Relaxed structures from a DFT study of interstitial As in ZnSe (F-43m)

They can include metastable forms and reference structures, such as a clean host or a free molecule. Learned potentials proposed many of the starting structures, and made any amorphous part.

A periodic cell (AsSe27Zn27, charge +3), relaxed in r2SCAN:
55
Lattice="-8.4998 0 8.4998 0 8.4998 8.4998 -8.4998 8.4998 0" pbc="T T T"
As -6.924 7.234 1.072
Zn -5.654 2.828 2.841
Zn -2.923 0.071 2.866
Zn -0.14 2.937 2.926
Zn -2.846 5.613 2.887
Zn -8.552 5.664 2.887
Zn -5.621 8.625 3.089
Se -4.299 4.264 4.252
Se -7.106 7.103 4.28
Se -9.958 9.924 4.258
Zn -5.606 0.115 5.59
Zn -8.456 2.908 5.606
Zn -2.854 2.879 5.642
Zn -0.136 5.617 5.614
Zn -11.302 5.753 5.588
Zn -2.881 8.464 5.649
Zn -5.745 11.331 5.623
Zn -5.674 5.668 5.701
Zn -8.555 8.554 5.7
Se -7.126 4.276 7.087
Se -9.944 7.096 7.08
Se -4.289 7.117 7.075
Se -7.1 9.937 7.069
Se -12.765 9.968 7.056
Se -9.963 12.764 7.089
Zn -5.646 2.91 8.426
Zn -2.918 5.67 8.449
Zn -11.313 8.602 8.403
Zn -8.555 11.325 8.442
Zn -8.518 5.716 8.496
Zn -5.712 8.522 8.493
Zn -2.866 11.346 8.509
Zn -0.435 8.824 8.581
Se -12.824 7.106 9.846
Se -9.955 4.274 9.884
Se -7.115 7.107 9.898
Se -15.596 9.911 9.899
Se -9.935 9.927 9.898
Se -4.28 9.934 9.885
Se -12.795 12.776 9.909
Se -7.088 12.76 9.871
Se -9.986 15.598 9.918
Zn -11.326 11.394 11.247
Zn -5.714 5.713 11.293
Zn -8.513 8.521 11.294
Se -9.951 7.113 12.716
Se -7.113 9.929 12.721
Se -15.61 12.786 12.737
Se -9.931 12.762 12.713
Se -12.796 15.593 12.726
Se -12.683 10.008 12.77
Se -10.004 10.026 15.442
Se -12.644 12.66 15.413
Se -15.529 15.572 15.582
Zn -14.022 13.874 16.791

A periodic cell (AsSe27Zn27, charge +2, atomic moments summing to 0.6 μB), relaxed in r2SCAN with forces of up to 0.15 eV/Å left:
55
Lattice="-8.4998 0 8.4998 0 8.4998 8.4998 -8.4998 8.4998 0" pbc="T T T"
Zn -0.144 0.243 0.118
Zn -5.709 5.55 0.426
Zn -2.685 0.145 2.628
Zn -5.658 2.756 2.915
Zn -2.838 5.666 2.891
Zn -5.695 8.506 2.853
Se -7.092 7.059 4.227
Se -9.893 9.939 4.21
Se -4.253 4.212 4.258
Zn -5.158 0.277 5.287
Zn -2.844 2.799 5.64
Zn -11.166 5.697 5.55
Zn -5.668 5.666 5.64
Zn -8.493 8.504 5.615
Zn -5.745 11.289 5.588
Zn -8.452 2.832 5.673
Zn -0.197 5.517 5.66
Zn -2.879 8.494 5.666
Se -9.893 7.079 7.049
Se -7.069 4.243 7.062
Se -4.254 7.058 7.064
Se -12.702 9.885 7.123
Se -7.092 9.899 7.051
Se -9.993 12.617 7.12
Zn -5.662 8.496 8.44
Zn -5.676 2.851 8.464
Zn -2.872 5.636 8.467
Zn -8.47 5.681 8.455
Zn -11.292 8.442 8.502
Zn -8.534 11.237 8.496
Zn -11.27 2.863 8.584
Se -4.275 9.962 9.848
Se -9.913 4.322 9.909
Se -7.065 7.084 9.874
Se -9.914 9.834 9.948
Se -15.56 9.958 9.927
Se -12.737 12.696 9.896
Se -9.911 15.552 9.86
Se -12.732 7.088 9.971
Se -7.159 12.552 10.047
Zn -5.662 5.651 11.219
Zn -8.513 2.871 11.294
Zn -8.486 8.427 11.327
Zn -11.339 11.287 11.31
Zn -8.51 14.155 11.336
Se -12.506 15.568 12.453
Se -12.765 9.911 12.746
Se -9.882 12.668 12.712
Se -15.606 12.788 12.714
Se -9.92 7.077 12.793
Se -7.07 9.792 12.807
As -14.202 14.906 14.708
Se -9.983 9.985 15.546
Se -12.857 12.87 15.503
Se -16.067 15.22 16.101
